Simulation summary

rhombohedral Sc₂AlGaO₆ (R3) (+2.4% (0001) biaxial strain) was studied in PET-OMAD-S (machine-learned potential), where its mean atomic volume equals 10.5 Å³/atom. Within DFT (PBE), rhombohedral LiBiO₃ (R3̄c) (lattice fixed to that of LiNbO₃) is found to have a calculated electronic band gap of 1.36 eV. In the lab, unstrained LiBiO3 (Pccn) shows an optical gap of 1.7 eV (diffuse reflectance). cubic BaTiO₃ (Pm3̄m) (pressure: 4 GPa) was studied in MACE-MPA-0 (machine-learned potential), where its mean atomic volume equals 12.8 Å³/atom. Experiment gives BaTiO3 (Pm-3m) at ambient pressure a volume of 12.86 Å³/atom (diffraction). MgNiTi2O6 (R3) (at 5 GPa) was studied in DFT (PBEsol), where its highest spin moment of any atom equals 1.476 μ_B.